Simulation summary

Task: estimate the DFT (PBEsol) result for orthorhombic germanium disulfide (GeS2) (space group #43).
Answer: mean atomic volume 27.5 Å³ per atom
As measured, it has a volume of 24.82 Å³/atom (diffraction).

Q: What does r2SCAN meta-GGA give for rhombohedral NaSnSb (space group #160)?
A: The mean atomic volume is 32.0 Å³ per atom.

Q: What does r2SCAN+D3(BJ) give for trigonal AsP (space group #164)?
A: The electronic density of states near the Fermi level (within about 0.4 eV) is 0.114 states/eV per atom.

Task: estimate the r2SCAN meta-GGA result for trigonal TiWVC3 (space group #156) (remark: without LO-TO splitting).
Answer: highest phonon wavenumber at q = 0 (without LO–TO splitting) 683 cm-1

Q: What does r2SCAN+D3(BJ) give for monoclinic Ba2Bi2O2Te3 (space group #12)?
A: The hole effective mass (harmonic mean over directions) is 0.339 mₑ.

Q: What does HSE06 hybrid DFT give for HZnOF (space group Pnma) (+4.5% shear strain between [100] and [010])?
A: The mean nearest-neighbour distance is 1.457 Å, the shortest bond length from F to its first coordination sphere is 1.878 Å and the longest center-to-vertex distance in the F coordination polyhedron is 1.878 Å.

Task: estimate the SevenNet-l3i5 (machine-learned potential) result for cubic BaWF6 (space group #225) (-2% [001] uniaxial strain).
Answer: strain energy per atom 3.809 meV atom⁻¹ and σ_uniaxial (tensile > 0) -2.578 GPa

Q: What does r2SCAN meta-GGA give for monoclinic K6Hg3O (space group #12) (under 3 GPa pressure) (remark: without LO-TO splitting)?
A: The highest phonon wavenumber at q = 0 (without LO–TO splitting) is 315 cm-1.